Experiment gives unstrained CdSe (zincblende, F-43m) a band gap of 1.7 eV (300 K). When sphalerite-type CdSe ([110] axis strained by +2%, remaining dimensions unchanged) is calculated with HSE06, the calculated energy gap is 1.4 eV.

We ran HSE06 on CaC2-type BaO2 (+1.2% shear deformation between [001] and [110]) and found that its calculated energy gap is 3.9 eV.

When RbLaTl2Br6 [R3, #146] is calculated with GW (G0W0 from HSE06), the calculated energy gap is 6.1 eV.

We ran r²SCAN on ordered Mg0.2Cd0.4Zn0.4S [R3m, #160] and found that its calculated energy gap is 2.1 eV.

When ordered Cs0.2K0.4Na0.4H [C2/m, #12] is calculated with HSE06, the calculated energy gap is 3.6 eV.

We ran TM on ordered AlSnSe0.5S1.5 [Fmm2, #42] and found that its calculated energy gap is 0.0 eV.

We ran DD-r2SCANH on ZnAl2SnSb4 [I-42m, #121] and found that its calculated energy gap is 0.9 eV.

We ran GGA-PBEsol on Al6PAs4Sb [P3m1, #156] and found that its calculated energy gap is 0.5 eV.

Measurements on CaMoO4 (I41/a) find a band gap of 3.79 eV (tetragonal scheelite, powder, UV-vis diffuse reflectance). We ran HSE06@PBE on scheelite-type CaMoO4 [I41/a, #88] and found that its calculated energy gap is 5.2 eV.

We ran HSE06 on RuCu2 [P-3m1, #164] and found that its calculated energy gap is 0.0 eV.

We ran HSE06 on ordered HgS0.25Se0.25Te0.5 [I-42m, #121] (under uniaxial strain of +1.2% in the [110] direction) and found that its calculated energy gap is 0.0 eV.

We ran LDA on LaMnSbO6 [P312] (-2% biaxial strain in the (10-10) plane) and found that its calculated energy gap is 1.5 eV.

We ran B1WC on Ga3AlP3Sb [Amm2] and found that its calculated energy gap is 1.2 eV.

When RhVO4 [I41md] is calculated with PBEsol+DMFT, the calculated energy gap is 0.9 eV.

When ordered CaSe0.8Te0.2 [I4/m, #87] is calculated with M06, the calculated energy gap is 3.7 eV.

When KAs3 [I4/mcm, #140] is calculated with GGA-PBEsol, the calculated energy gap is 0.0 eV.

When ScZrRuCo [F-43m, #216] is calculated with r²SCAN, the calculated energy gap is 0.0 eV.

When CoSn2I6 [C2/m, #12] is calculated with M08-SO, the calculated energy gap is 4.5 eV.

When NaCuHgSnSSe3 [P1, #1] is calculated with r2SCAN+rVV10, the calculated energy gap is 0.2 eV.

When ordered K1.5Na0.5WO4 [P-3m1, #164] is calculated with GW (G0W0 from r2SCAN), the calculated energy gap is 7.1 eV.

We ran HSE06 on K2MgGeSeS3 [Cm, #8] and found that its calculated energy gap is 3.7 eV.

Measurements on unstrained CsIO3 (R3m) find a band gap of 4.2 eV (powder). We ran GGA-PBEsol on CsIO3 [R3m, #160] (in the RbIO3 lattice) and found that its calculated energy gap is 2.3 eV.

We ran GGA-PBEsol on Ti2WAl [P4/mmm, #123] and found that its calculated energy gap is 0.0 eV.

We ran HISS on AgGaSn2 [P4/mmm] and found that its calculated energy gap is 0.0 eV.

When ZnHfN2 [I-42d, #122] is calculated with QSGW, the calculated energy gap is 3.8 eV.

We ran HSE06 on Sc2Al3Ge [R-3m, #166] and found that its calculated energy gap is 0.0 eV.

We ran LDA on Mg7Se2Te5 [R3m, #160] (+3.6% shear deformation between [11-20] and [0001]) and found that its calculated energy gap is 1.7 eV.

When CdN2F2 [C2/m] is calculated with PBE0, the calculated energy gap is 7.2 eV.

We ran HSE06 on wolframite-type InTaO4 (+4.5% shear deformation between [100] and [010]) and found that its calculated energy gap is 5.3 eV.

When Ca2SbBr [R-3m, #166] is calculated with GGA-PBEsol, the calculated energy gap is 0.9 eV.

When Sn2CGe [P3m1, #156] is calculated with HSEsol+SOC, the calculated energy gap is 0.0 eV.

In experiments on unstrained GeTe (R3m), the optical gap is 0.8 eV (crystalline, approximate absorption edge, probably Burstein-shifted above the true gap). When α-GeTe [R3m] (+5.4% shear strain between [11-20] and [1-100]) is calculated with HSE06, the calculated energy gap is 0.3 eV.